Simulation summary

At the r2SCANh level, AgHg3Ti3NbO12 (R3) shows a total magnetic moment per atom of 0.00 μB per atom.
According to r2SCAN+rVV10, ThVO4Cl (C2/m) has a total magnetic moment per atom of 0.00 μB per atom.
At the r2SCAN+rVV10 level, Zn3In (Cmcm) shows a total magnetic moment per atom of 0.00 μB per atom.
According to r2SCAN, Li2LaY2Ga (P4/mmm) (remark: the magnetic order is undecided) has a total magnetic moment per atom of 0.09 μB per atom.
At the r2SCAN level, BiSnSbO6 (P312) shows a total magnetic moment per atom of 0.00 μB per atom.
At the r2SCAN+U+rVV10 level, Li2CuO3 (C2/m) (remark: the magnetic order is undecided) shows a total magnetic moment per atom of 0.17 μB per atom.
According to r2SCAN, LaZn2Al2 (I4/mmm) has a total magnetic moment per atom of 0.00 μB per atom.
At the r2SCAN level, LaSeS (P2_1/c) shows a total magnetic moment per atom of 0.00 μB per atom.
According to r2SCAN+U, Cu2NiO2 (C2/c) has a total magnetic moment per atom of 0.00 μB per atom.
According to r2SCAN+rVV10, KYCd2Te4 (P-3m1) has a total magnetic moment per atom of 0.00 μB per atom.
According to r2SCAN+U, PbCu2WO6 (Cmcm) has a total magnetic moment per atom of 0.00 μB per atom.
According to HSE06, KMgAl2P3 (P6_3mc) has a total magnetic moment per atom of 0.00 μB per atom.
According to r2SCAN, B2 CeAl has a total magnetic moment per atom of 0.00 μB per atom. Experiment gives CeAl (Cmcm) a saturation moment per atom of 0.8 μB (in a saturating field, 2 K, magnetisation at 140 kOe).
According to r2SCAN, LiTi3N4 (Cmmm) has a total magnetic moment per atom of 0.00 μB per atom.
At the r2SCAN level, NaLiB2C2 (P-6m2) shows a total magnetic moment per atom of 0.00 μB per atom.
At the r2SCAN level, Ru3Os6Ga3Al3GeSi8 (P-1) shows a total magnetic moment per atom of 0.00 μB per atom.
According to r2SCAN, SrLa5BiS7 (P1) has a total magnetic moment per atom of 0.00 μB per atom.
According to HSE06, alpha-tellurium(IV) oxide has a total magnetic moment per atom of 0.00 μB per atom.
According to r2SCAN+D4, Ga3AlTeSe3 (Cm) has a total magnetic moment per atom of 0.00 μB per atom.
At the r2SCAN+U level, α-lead(II) orthovanadate shows a total magnetic moment per atom of 0.00 μB per atom.
At the r2SCAN+rVV10 level, Rb3InAs2 (Ibam) shows a total magnetic moment per atom of 0.00 μB per atom.
According to r2SCAN, AgHgZnInSeS3 (Pc) has a total magnetic moment per atom of 0.00 μB per atom.
At the PBEsol level, Li12MgZn12In4Ge16 (I-43m) shows a total magnetic moment per atom of 0.00 μB per atom.
At the r2SCAN level, Zn2Ga4O7F (R3m) shows a total magnetic moment per atom of 0.00 μB per atom.
At the r2SCAN level, CoScTe (F-43m) shows a total magnetic moment per atom of 0.00 μB per atom.
According to vdW-DF-cx, RhBi3 (Pnma) has a total magnetic moment per atom of 0.00 μB per atom.
At the r2SCAN level, Rb2Si2O5 (rubidium disilicate) (P2_1/c) shows a total magnetic moment per atom of 0.00 μB per atom.
At the r2SCAN level, Zn5O4F2 (Amm2) shows a total magnetic moment per atom of 0.00 μB per atom.
At the r2SCAN+U level, Ti2WO6 (Cm) shows a total magnetic moment per atom of 0.00 μB per atom.
At the rev-vdW-DF2 level, Pb3AsF3 (P3m1) shows a total magnetic moment per atom of 0.00 μB per atom.
According to r2SCAN, K12WO6 (R-3) has a total magnetic moment per atom of 0.00 μB per atom.
According to HSEsol, LN-type zinc metatitanate has a total magnetic moment per atom of 0.00 μB per atom.